{"formula": "rhombohedral Ga3Al2P4Sb", "sg": "No. 160", "case": "-2.25% biaxial strain in the (11-20) plane", "xc": "HSE06", "theoretical VBM–CBM gap [eV]": 0.26}
{"formula": "tetragonal CrCo4Ga3", "sg": "No. 123", "xc": "WC", "N(E) within ~0.2 eV of E_F [states/eV per atom]": 0.668, "spin polarisation in the vicinity of the Fermi level [%]": 60.23, "highest spin moment of any atom [μB]": 1.518}
{"formula": "trigonal In2Ga3Al3As8", "sg": "No. 156", "case": "P3m1 order with 30% unlike pairs", "xc": "PBEsol", "energy per atom referenced to the P3m1-ordered phase with 20% unlike pairs [meV atom⁻¹]": 0.031}
{"formula": "trigonal TaNbS4", "sg": "No. 164", "case": "+2% biaxial strain in the (0001) plane, other dimensions held", "xc": "HSE12s", "N(E) within ~0.4 eV of E_F [states/eV per atom]": 0.616}
{"formula": "monoclinic Hg4Se3S", "sg": "No. 8", "xc": "HSE06+D3(BJ)", "median optical transition energy E_med [eV]": 5.082}
{"formula": "PbHg4Se5", "sg": "I-4m2", "xc": "PET-OMat-S (machine-learned potential)", "remark": "without LO-TO splitting", "highest optical phonon frequency at Γ [cm⁻¹]": 153}
{"formula": "tetragonal BiTaO4 (bismuth tantalate)", "sg": "No. 141", "xc": "MACE-MPA-0 (machine-learned potential)", "mean atomic volume [Å³/atom]": 16.1, "experiment": "BiTaO4 (Pnna): volume 13.72 Å³/atom (diffraction)"}
{"formula": "Cs2PbGe2Te4", "sg": "C2/m", "xc": "optB88-vdW", "theoretical VBM–CBM gap [eV]": 0.60}
{"formula": "tetragonal Sn3SeTe2", "sg": "No. 139", "case": "at 1 GPa", "xc": "PBEsol", "theoretical VBM–CBM gap [eV]": 0.00}
{"formula": "cubic Cd3MgO", "sg": "No. 221", "xc": "r2SCAN+rVV10", "N(E) within ~0.2 eV of E_F [states/eV per atom]": 0.333}
{"formula": "hexagonal CuCNSe", "sg": "No. 186", "xc": "SevenNet-0 (machine-learned potential)", "G_Hill [GPa]": 8.13, "Hill Young's modulus E_H [GPa]": 22.51, "elastic stiffness constant C11 [GPa]": 31.50, "elastic stiffness constant C12 [GPa]": 21.64, "elastic stiffness constant C13 [GPa]": 29.82, "elastic stiffness constant C33 [GPa]": 118.0}
{"formula": "tetragonal PbCdSe2", "sg": "No. 123", "xc": "PBEsol", "mean atomic volume [Å³/atom]": 25.4}
{"formula": "tetragonal MgPb2ZnS4", "sg": "No. 82", "xc": "HSE06", "E_form [eV atom⁻¹]": -0.75}
{"formula": "tetragonal MgVRh4Ga2", "sg": "No. 123", "xc": "MACE-MPA-0 (machine-learned potential)", "lowest Γ-point phonon frequency excluding acoustic modes (imaginary reported as negative) [cm⁻¹]": 95.70}
{"formula": "Pr2Hf2O5S2", "sg": "I4/mmm", "xc": "PBEsol", "E_form [eV atom⁻¹]": -3.19}
{"formula": "cubic Fr2AgBr6", "sg": "No. 225", "xc": "PET-MAD-S 1.6 (machine-learned potential)", "bulk modulus B_0 [GPa]": 21}
{"formula": "Li2Se2BiPS2", "sg": "Pm", "xc": "PET-MAD-S 1.6 (machine-learned potential)", "mean atomic volume [Å³/atom]": 22.6}
{"formula": "trigonal AuCu3Sn4", "sg": "No. 164", "xc": "PBEsol", "N(E) within ~0.2 eV of E_F [states/eV per atom]": 0.324}
{"formula": "antiperovskite Co3CuN", "xc": "r2SCAN", "mean atomic volume [Å³/atom]": 10.3}
{"formula": "rhombohedral Na2SrBe2F8", "sg": "No. 166", "xc": "PBEsol", "mean atomic volume [Å³/atom]": 11.6}
{"formula": "monoclinic KCN5O2", "sg": "No. 9", "case": "-1% biaxial strain in the (001) plane", "xc": "HSE06", "d_max from C to its first coordination shell [Å]": 1.422, "(001) out-of-plane strain [%]": 0.868}
{"formula": "Ag3CuS2", "sg": "I41/a", "xc": "AM05", "theoretical VBM–CBM gap [eV]": 1.05, "experiment": "Ag3CuS2 (room-temperature tetragonal, I41/amd): band gap 1.05 eV (powder, 300 K, diffuse reflectance)"}
{"formula": "trigonal Fe7Co2", "sg": "No. 164", "case": "+1% biaxial strain in the (0001) plane", "xc": "r2SCAN", "N(E) within ~0.2 eV of E_F [states/eV per atom]": 0.347, "spin polarisation in the vicinity of the Fermi level [%]": -29.06, "highest spin moment of any atom [μB]": 2.837}
{"formula": "C16H14IN3S2", "sg": "P1", "case": "at 4.5 GPa", "xc": "r2SCAN+D3(BJ)", "mean atomic volume [Å³/atom]": 9.2}